DFT results

formula	space group	case	functional	calculated band gap [eV]	experiment
monoclinic GeSiN₂O	Cm	biaxially strained by +1% in the (001) plane	HSE06@PBE	5.02	-
monoclinic Li₆NbAsO₈	P2	-	DFT (PBEsol)	3.16	-
ScTeCl	-	sheet, uniaxial strain of -1% parallel to the shortest primitive vector	DFT-LDA	1.96	-
tetragonal TiNbN₂	P4/mmm	+0.5% axial strain in the [110] direction	DFT (PBE)	0.00	-
monoclinic RuCo₃NiSi₁₀	Cm	at 8 GPa	r2SCAN meta-GGA	0.00	-
orthorhombic ordered Ge₀.₅Si₀.₅O₂	Cmmm	-	PBE+U	2.92	-
monoclinic ordered W₀.₁₂₅Mo₀.₈₇₅N	Cm	at 9 GPa	r2SCAN meta-GGA	0.00	-
Ni3Sn	R-3m	-	DFT (PBEsol)	0.00	Ni3Sn (P63/mmc): band gap = 0 eV (a metal, no gap)